Computed values

NbRh5 [Cmmm], biaxially strained by +2.4% in the (001) plane
functional: HISS
calculated band-gap energy: 0.0 eV

ordered In0.25Ga0.75Te0.75Se0.25 [P3m1]
functional: DSH
calculated band-gap energy: 1.4 eV

MgGeP2 [P-4m2]
functional: HSE06
calculated band-gap energy: 1.1 eV
experiment: MgGeP2 (sphalerite, F-43m): band gap = 2.0 eV

cyclohexaselenium (selenium), P = 4 GPa
functional: DD-PBE0
calculated band-gap energy: 1.4 eV
experiment: Se (rhombohedral (Se6 rings), R-3) at ambient pressure: band gap = 1.9 eV

tin sesquioxide [C2/m], biaxially strained by -2% in the (001) plane
functional: GW (G₀W₀@PBEsol)
calculated band-gap energy: 2.1 eV

SrCa2Zn3 [P4/mmm]
functional: HSE06
calculated band-gap energy: 0.0 eV

BaPdO3 [C2/m]
functional: r2SCAN
calculated band-gap energy: 1.8 eV

Ca2MgS3 [P-3m1]
functional: HSE06
calculated band-gap energy: 3.6 eV

Sn7Se2Te5 [C2/m], +4.5% shear strain between [100] and [010]
functional: HSEsol
calculated band-gap energy: 0.0 eV

Ir3Pb2Al [P4/mmm]
functional: HSE06
calculated band-gap energy: 0.0 eV

BaCuAs [P-6m2]
functional: r2SCAN-L
calculated band-gap energy: 0.2 eV

TaNb2Si3C6 [P3m1]
functional: HSE06
calculated band-gap energy: 0.0 eV

MgY2S3 [P-3m1]
functional: r2SCAN
calculated band-gap energy: 0.0 eV

LaTiNi2 [Amm2]
functional: HSE06
calculated band-gap energy: 0.0 eV

RhPb2 [I4/mcm], at the lattice parameters of RhSn2
functional: HSE06
calculated band-gap energy: 0.0 eV
experiment: unstrained RhPb2 (C16, I4/mcm): band gap = 0 eV (a metal, no gap)

bismuth chromite [R3c]
functional: r2SCAN
calculated band-gap energy: 2.3 eV
experiment: BiCrO3 (C2/c): band gap = 2.7 eV (approximate value)

anatase titanium dioxide
functional: HSE06
calculated band-gap energy: 3.6 eV
experiment: band gap = 3.28 eV (anatase, commercial powder, 9 m2/g)

ordered ScSe0.5S0.5 [P6_3/mmc]
functional: HSE06
calculated band-gap energy: 0.0 eV

Zr2Si2TeSe [P4mm], -1% biaxial strain in the (110) plane
functional: mBEEF
remark: doubtful: it relaxed to a cell whose proportions differ from the given one's by over 8%
calculated band-gap energy: 0.0 eV

H2HgF4 [C2/m], P = 1.5 GPa
functional: r2SCAN
calculated band-gap energy: 2.9 eV

LuSc3S4F4 [I4mm]
functional: HSE06
calculated band-gap energy: 1.7 eV

CsO4I [F-43m]
functional: LDA
calculated band-gap energy: 1.5 eV

cubic rhenium trioxide, +1% uniaxial strain parallel to [111]
functional: LDA (VWN)
calculated band-gap energy: 0.0 eV
experiment: unstrained ReO3 (Pm-3m): band gap = 0 eV (a metal, no gap)

ordered Cs0.5Rb0.5CN [Pmm2]
functional: HSE06
calculated band-gap energy: 6.6 eV

NbVO5 [Pmn2_1], biaxially strained by +1.6% in the (001) plane
functional: LDA
calculated band-gap energy: 1.7 eV

CaMnSe2O8 [C2/m], at the lattice parameters of CaMnS2O8
functional: r2SCAN+rVV10
calculated band-gap energy: 1.8 eV

RuCoPbO6 [P312], P = 2 GPa
functional: HSEsol
remark: doubtful
calculated band-gap energy: 1.1 eV

Ag3TaTe4 [P-43m]
functional: r2SCAN
calculated band-gap energy: 1.5 eV

Nb2Mo [Cmcm]
functional: HSEsol+SOC
calculated band-gap energy: 0.0 eV

Y2AsTe [R-3m], at the lattice parameters of Y2PTe
functional: HSE06
calculated band-gap energy: 0.0 eV

body-centered cubic sulfur hexafluoride, P = 8 GPa
functional: rSCAN
calculated band-gap energy: 7.6 eV

akimotoite (magnesium metasilicate) [R-3]
functional: N12-SX
calculated band-gap energy: 8.7 eV
experiment: MgSiO3 (enstatite, Pbca): band gap = 8.8 eV (300 K, normal-incidence specular reflectance)